chalcopyrite AgAlSe2 (space group I-42d), +1% uniaxial strain along [001]
functional: GLLB-SC
theoretical smallest direct gap: 2.577 eV
observed: unstrained AgAlSe2 (I-42d): band gap = 2.55 eV

LaRuPtSi2 (space group P4/nmm)
functional: r2SCAN
formation energy: -1.08 eV per atom

Nb5Fe (space group P4/mmm)
functional: LDA
magnetic moment: 0.07 μB per atom

Ag5Se2Cl (space group C2/m), +2.4% equibiaxial strain in (001)
functional: PET-OMat-S (machine-learned potential)
energy relative to the unstrained cell: 5.150 meV/atom
mean in-plane stress, positive in tension: 1.593 GPa

CsNaZnS2 (space group C2/c), -1.5% uniaxial strain along [100]
functional: MACE-MPA-0+D3(BJ) (machine-learned potential)
energy relative to the unstrained cell: 0.335 meV/atom
uniaxial stress, positive in tension: -0.284 GPa

NaTi2O4 (space group Imm2)
functional: r2SCAN
volume: 12.0 Å³ per atom
observed: NaTi2O4 (Pnma): volume = 10.51 Å³/atom (diffraction)

Au2AlBSe4 (space group I-4)
functional: r²SCAN-L
electron effective mass: 0.09 electron masses

FeTi2Ga2 (space group P4/mbm), +3% equibiaxial strain in (001)
functional: PBEsol+SOC
density of states within about 0.2 eV of the Fermi level: 0.670 states/eV per atom
largest spin moment on one atom: 1.835 μB
largest orbital moment on one atom, in size: 0.058 μB

K3Na2Br5 (space group I4/mmm), on the lattice of K3In2Br5
functional: MS0
theoretical band gap: 4.69 eV

MgAl2O4 (space group R3m), [11-20] axis strained uniaxially by -1.2%
functional: PET-OMat-S (machine-learned potential)
volume: 9.7 Å³ per atom
observed: unstrained MgAl2O4 (Fd-3m): volume = 9.45 Å³/atom (diffraction)

Ca2SnO4 (space group Pbam), +1.5% equibiaxial strain in (010)
functional: PBEsol
volume: 13.2 Å³ per atom
observed: unstrained Ca2SnO4 (Pbam): volume = 13.02 Å³/atom (diffraction)

cubic Laves phase YCo2 (space group Fd-3m)
functional: MGGAC
theoretical band gap: 0.00 eV
observed: band gap = 0 eV (a metal, no gap)

WAs (space group Pnma)
functional: r2SCAN
elastic Debye temperature: 337.8 K

ordered Si0.375Ge0.625O2 (space group P1), at 6 GPa
functional: TPSS
volume: 12.1 Å³ per atom

YInPb2O7 (space group Imma)
functional: BLYP
theoretical smallest direct gap: 0.299 eV

C26H8I2F14N2O4 (space group P-1)
functional: LDA
remark: doubtful
hole mass (harmonic mean over directions): 3.447 m_e

Hf2ZrSe3Te3 (space group P3m1)
functional: HSE03
theoretical band gap: 0.00 eV

C18H10Cl2O2S2 (space group P-1)
functional: HISS
theoretical smallest direct gap: 2.273 eV
observed: optical gap = 2.08 eV (295 K, optical spectroscopy)

RbAg2AuS2 (space group C2/c)
functional: MS-B86bl
remark: doubtful: it includes the strain energy of another functional's geometry
formation energy: -0.44 eV per atom

Fe4Co4PtNi (space group Amm2)
functional: PBEsol
formation energy: -0.01 eV per atom

ordered Cd0.5Hg0.5VO3 (space group P1)
functional: HSE06
remark: doubtful: it includes the strain energy of another functional's geometry
energy relative to the P1 order with 100% unlike pairs: 6.200 meV/atom

cubic perovskite CsPbCl3, [110] axis strained uniaxially by +2%
functional: PET-OMAD-S (machine-learned potential)
volume: 35.6 Å³ per atom
observed: unstrained CsPbCl3 (Pm-3m): volume = 35.22 Å³/atom (diffraction)

Hf2ReRh (space group P4/mmm)
functional: PBEsol
density of states within about 0.2 eV of the Fermi level: 0.316 states/eV per atom
shear modulus (Hill average): 92.73 GPa
Young's modulus (Hill average): 243.0 GPa
elastic constant C11: 364.9 GPa
elastic constant C12: 150.0 GPa
elastic constant C13: 132.6 GPa

La2Pd4Al3Si (space group P-4m2), +0.8% equibiaxial strain in (100)
functional: r²SCAN+SOC
energy relative to the unstrained cell: 1.204 meV/atom
mean in-plane stress, positive in tension: 1.393 GPa

C18H12N2O2 (space group C2), at 4 GPa
functional: PET-OMat-S+D3(BJ) (machine-learned potential)
volume: 8.2 Å³ per atom

PbNbO3 (space group Pm-3m)
functional: MACE-MPA-0 (machine-learned potential)
remark: without LO-TO splitting
highest zone-center phonon: 409 cm⁻¹

BaPb2Ta2O8 (space group R3m)
functional: HSE06
theoretical band gap: 4.94 eV

ScSH (space group P-6m2)
functional: PBEsol
lattice constant a: 3.466 Å
lattice constant c: 3.463 Å
density: 3.596 g/cm³
mean distance to the nearest neighbour: 2.216 Å

C6H2B2Cl2O4 (space group P-1), at 1 GPa
functional: HSE06+D3(BJ)
remark: doubtful
electron effective mass: 1.72 electron masses

Bi2O3 (space group P31c)
functional: DSH
theoretical band gap: 2.72 eV
observed: Bi2O3 (β): band gap = 2.75 eV (powder, particles about 150 nm)

La2YCu3O6 (space group C2/m), under biaxial strain of +3% in the (001) plane, other dimensions fixed
functional: PBEsol
energy relative to the unstrained cell: 20.69 meV/atom
mean in-plane stress, positive in tension: 6.455 GPa

NbFe4Co (space group F-43m)
functional: PBEsol
lattice constant a: 6.557 Å
density: 8.839 g/cm³
mean distance to the nearest neighbour: 2.447 Å